BeHg3S4 [P-43m] / revTPSS / hole effective mass (harmonic mean over directions): 0.893 m0
NiAg2CuO4 [P2/m], Pt substituting for Ni, 1 in 4 / vdW-DF (remark: doubtful: it includes the strain energy of another functional's geometry) / energy of substitution: 0.58 eV
scheelite-type yttrium arsenate / r²SCANh / mean atomic volume: 11.6 Å3/atom [measured: YAsO4 (I41/amd): volume 12.40 Å³/atom (diffraction)]
Ti2NiZn5 [I4/mmm], neutral Ni-on-Ti antisite, 32-atom cell, from the pure elements / HSE06 (remark: doubtful: it includes the strain energy of another functional's geometry) / E_f: -0.79 eV
La8Sn5Te [I-4, #82], neutral tin-site vacancy (V_Sn) (site 2 of 2), relative to the pure elements, supercell of 28 atoms / LDA (remark: doubtful: it includes the strain energy of another functional's geometry) / E_f: 3.20 eV
Ge5Si [C2/m, #12], arsenic at the silicon position (As_Si), 1 of 6 replaced / r²SCAN / computed widest DOS gap near the Fermi level EF: 0.449 eV / computed occupied-unoccupied gap: 0.000 eV
YGa3Al2 [P-3m1], (11-20) surface, 11.3 Å film / HSE06 / D(E) averaged from about 0.2 eV below to about 0.2 eV above EF: 0.417 states/eV per atom
YPdZn [P-62m, #189] / HSE06 / D(E) averaged from about 0.2 eV below to about 0.2 eV above EF: 0.612 states/eV per atom